First-principles data

## Be₂La₂O₅ [C2/c, no. 15]
HSE06 results
theoretical band gap: 5.8 eV

## V₃RbO₈ [P2₁/m, no. 11]
r²SCAN results
V/N: 14 Å³ per atom

## Hf₂Si(111) surface [I4/mcm, no. 140]
r2SCAN+rVV10 results
workfunction: 3.9 eV

## Al₂Mg₂CaN₄ [P1, no. 1], temperature: 300, grain: 20
Boltzmann equation in PET-MAD, on a structure that the potential relaxed and DFT didn't results
κ_l,avg (grain size 20 nm, 300 K, MLIP-BTE): 2.86 W/m·K

## chalcopyrite MgSiAs2 [I-42d], temperature: 300, mass of: Mg, mass: 112.4
Boltzmann equation in r2SCAN, with Mg's mass set to 112.4 results
κ_l,avg (300 K, BTE, r2SCAN, mass of one element modified): 10.38 W/m·K
lattice thermal conductivity along the most conductive direction at 300 K (BTE, r2SCAN, atomic mass of one element changed): 10.76 W/m·K
lattice thermal conductivity along the least conductive direction at 300 K (BTE, r2SCAN, one element's atomic mass modified): 9.61 W/m·K
κ_lat anisotropy ratio (max/min) at 300 K from the r2SCAN phonon BTE with mass substitution on a single element: 1.12
mean phonon thermal conductivity of the isotopically pure crystal at 300 K from the Boltzmann transport equation in r2SCAN, with the mass of one element altered: 10.84 W/m·K
mean relative phonon linewidth at 300 K (BTE, r2SCAN, one element's mass changed): 0.72 %

## chalcopyrite ZnGeP₂ [I-42d, no. 122]
r2SCAN's bands fitted to HSE06's (with spin-orbit coupling) results
HSE06+SOC band gap of the bands used: 1.86 eV

## Ir₃ZnSr₄O₁₂ [P-1, no. 2]
r²SCAN results
elastic shear modulus: 64 GPa
Young's modulus E: 170 GPa

## V₂In₂O₇ [C2/m, no. 12], gap: HSE06, wavelength: 589, thickness: 500
r2SCAN+U with independent particles and HSE06's gap, at long wavelengths results
long-wavelength refractive index (IPA): 2.275
Δn(ω→0) in the IPA: 0.741

## Ti2GeC MAX phase [P63/mmc]
r²SCAN results
elastic shear modulus: 115 GPa
Young's modulus E: 281 GPa

## Ga8SbAs7 [F-43m]
Boltzmann equation in r2SCAN results
ratio of maximum to minimum directional lattice thermal conductivity at 300 K from the Boltzmann transport equation with the r2SCAN functional: 1.00
r2SCAN BTE phonon thermal conductivity κ_ph in the direction of poorest heat conduction at 300 K: 27.86 W/m·K
average phonon linewidth-to-frequency ratio at 300 K from the Boltzmann transport equation with r2SCAN: 0.50 %
Tr(κ_L)/3 at 300 K from DFT (r2SCAN) and the Boltzmann transport equation: 27.86 W/m·K

## Sn₂Mg₃O₇ [Cmc2₁, no. 36]
r2SCANh results
formation energy: -2.4 eV per atom

## alpha-V₂Sr₂O₇ [P-1, no. 2]
HSE06 results
theoretical band gap: 5.1 eV
experiment: band gap = 2.97 eV (powder, UV-visible absorption edge)

## ordered Cd₀.₈Zn₀.₂Te [I-4, no. 82], temperature: 300
HSE06 results
lattice thermal conductivity along the most conductive direction at 300 K from the Boltzmann transport equation with HSE06: 5.22 W/m·K
orientation-averaged phonon thermal conductivity at 300 K excluding phonon-isotope scattering (BTE with the HSE06 hybrid functional): 5.15 W/m·K
relative contribution of four-phonon processes to the scattering of heat-carrying modes at 300 K, from the Boltzmann transport equation with HSE06: 18.3 %
thermal-conductivity-weighted median phonon mean free path at 300 K from HSE06 BTE calculations: 206.7 nm
κ_ph(300 K) along a from HSE06 Boltzmann transport calculations: 5.22 W/m·K
κ_lat along the b axis at 300 K from the phonon Boltzmann equation in HSE06: 5.22 W/m·K

## Ga₂Mg₃Se₆ [R3, no. 146]
r2SCAN+U results
formation energy: -1.1 eV per atom

## PdNiLa₃ [C2/m, no. 12]
r2SCAN+rVV10 results
theoretical band gap: 0.0 eV

## Al₂ZnAu₂(001) surface [Pmmn, no. 59]
r²SCAN results
surface energy per unit area: 1.1 J m⁻²

## Hg8In [I4/mmm]
vdW-DF-cx results
ρ_calc: 12.93 g cm⁻³
energy relative to competing phases: 0 meV atom⁻¹
electronic density of states at the Fermi level N(E_F): 0.26 per eV per atom

## BiScO4 [P2/c]
r2SCAN+rVV10 results
formation energy: -2.2 eV per atom

## Ni₇MnAs₂ [I4/mmm, no. 139]
phonons alone in PBEsol, with the spins held in order, at 300 K results
electron mean free path due to electron-phonon scattering at 300 K: 7.6 nm
resistivity due to electron-phonon scattering at 300 K: 35.36 uOhm cm

## ZnRh₄Si₂ [C2/m, no. 12]
anisotropic Eliashberg theory in r2SCAN results
r2SCAN superconducting critical temperature from the anisotropic Eliashberg equations: 0.0 K

## Cu₃Ca₂Si₅ [Pm, no. 6]
r²SCAN results
theoretical band gap: 0.0 eV

## Ga₂ZnGeN₄ [Pmn2₁, no. 31], carriers: electrons
PBEsol, with the gap widened to HSE06's results
ion-clamped dielectric constant (E_g increased to the HSE06 value): 5.2
total (electronic + ionic) dielectric constant with the gap shifted to that of HSE06: 9.9

## CuBa₂F₆ [Cmce, no. 64]
harmonic phonons (r2SCAN+U, with PBEsol+U's Born charges) results
lowest optical phonon frequency at Γ from r2SCAN+U (negative if imaginary): 34 cm-1
highest Γ-point phonon frequency without LO-TO splitting (r2SCAN+U): 525 cm-1
minimum phonon frequency over cell-doubling q-points calculated with r2SCAN+U (negative values indicate imaginary modes): 28 cm-1
largest imaginary phonon frequency (r2SCAN+U, reported as negative, 0 if none): 0 cm-1
highest r2SCAN+U phonon frequency: 555 cm-1
average vibrational frequency from r2SCAN with a Hubbard U correction: 211 cm-1

## ZnCe₂As₄ [P-4m2, no. 115]
r2SCAN+rVV10 results
remark: the magnetic order is undecided
maximum magnetic moment on an individual atom: 0.79 Bohr magnetons
saturation magnetization: 0.00 T
magnitude of the spin polarization at the Fermi level: 0.00 %
energy by which FM order is favored over the best competing order: -3 meV per magnetic atom

## Ta₂AlO₆ [Cmmm, no. 65]
r2SCANh results
electronic part of the relative permittivity (ε_el): 5.72
frequency of the lowest Γ-point optical mode: 58 cm-1
highest Γ-point phonon frequency including LO–TO splitting: 924 cm-1

## Al₆MoZr(113) surface [P4/mmm, no. 123]
r²SCAN results
workfunction: 4.2 eV

## Fe₁₀ScSi₂ [Immm, no. 71]
r²SCAN results
B_0: 149 GPa

## C14 HfAl2 [P63/mmc]
r2SCAN+rVV10 results
formation energy: -0.5 eV per atom

## ordered CuGaTe₀.₅S₁.₅ [C2, no. 5]
AMSET without the carriers' screening of phonons (r2SCAN's bands fitted to HSE06's, with spin-orbit coupling) results
polar optical phonon (POP) fraction of intrinsic electron scattering at 900 K: 92 %
n-type power factor anisotropy at 900 K (AMSET, best-axis peak over worst-axis value at the same doping): 1.1
maximum n-type power factor along the best axis at 900 K (AMSET): 8.2 μW/(cm K²)
electrical conductivity at an electron concentration of 10¹⁹ cm⁻³ and 900 K (AMSET): 132 S/cm
μ_e (n = 10¹⁹ cm⁻³, 900 K, AMSET): 82 cm²/Vs

## Os₂Mo₃C(210) surface [P4₁32, no. 213]
r²SCAN results
surface energy per unit area: 3.0 J m⁻²

## Nb₃AsTe₃ [P6₃/m, no. 176]
r²SCAN results
theoretical band gap: 0.0 eV

## AgZnInSe3 [I-42d]
DD-r2SCANH with spin-orbit coupling results
theoretical band gap: 1.4 eV